First-principles data

Cd3S2Se [P3m1]; GGA-PBE; lattice constant a 4.256 Å; lattice parameter c 10.44 Å; ρ_calc 4.871 g/cm3; average nearest-neighbor distance 2.586 Å; minimum first-shell coordination distance d_min of S 2.565 Å; distance from sulfur to the furthest atom in its first coordination sphere 2.588 Å
gallium(II) sulfide, atomically thin sheet; r²SCAN; lattice constant a 3.597 Å; average nearest-neighbor distance 2.335 Å; thickness excluding van der Waals radii 4.573 Å
Sc2GaBi3 intermetallic [P-6m2], (11-20) plane strained biaxially by -1.5%; GGA-PBE; lattice constant a 4.638 Å; lattice parameter c 9.070 Å; ρ_calc 7.579 g/cm3; average nearest-neighbor distance 2.975 Å; minimum first-shell coordination distance d_min of Bi 3.003 Å; distance from bismuth to the furthest atom in its first coordination sphere 3.176 Å
magnesium tin oxide (MgSn5O6) [Pm], under an applied pressure of 7.5 GPa; r²SCAN+D3(BJ); lattice constant a 5.486 Å; lattice constant b 3.130 Å; lattice parameter c 10.96 Å; ρ_calc 6.403 g/cm3; average nearest-neighbor distance 2.051 Å; minimum first-shell coordination distance d_min of Mg 1.910 Å
Mg4CdZnO6 [P2/m]; LDA; lattice constant a 5.225 Å; lattice constant b 3.007 Å; lattice parameter c 7.418 Å; ρ_calc 5.286 g/cm3; average nearest-neighbor distance 2.092 Å; cell angle beta (conventional cell) 90.09 °
α-beryllium chloride [Ibam]; PBE+D3(BJ); lattice constant a 5.185 Å; lattice constant b 9.799 Å; lattice parameter c 5.208 Å; ρ_calc 2.006 g/cm3; average nearest-neighbor distance 2.032 Å [observed: a = 5.285, b = 9.807, c = 5.227 Å (diffraction, on the paper's own axes), density 1.9 g/cm³ (orthorhombic, 298 K)]
GaAl2AsSb2 [P3m1], -0.75% biaxial strain in the (0001) plane; GGA-PBE; lattice constant a 4.256 Å; lattice parameter c 10.53 Å; ρ_calc 4.444 g/cm3; average nearest-neighbor distance 2.578 Å; minimum first-shell coordination distance d_min of As 2.493 Å; distance from arsenic to the furthest atom in its first coordination sphere 2.566 Å
potassium scandium hafnium oxide (KScHf2O6) [Amm2], under an applied pressure of 10 GPa; GGA-PBE; lattice constant a 8.083 Å; lattice constant b 5.599 Å; lattice parameter c 5.802 Å; ρ_calc 6.793 g/cm3; average nearest-neighbor distance 2.072 Å; minimum first-shell coordination distance d_min of K 2.800 Å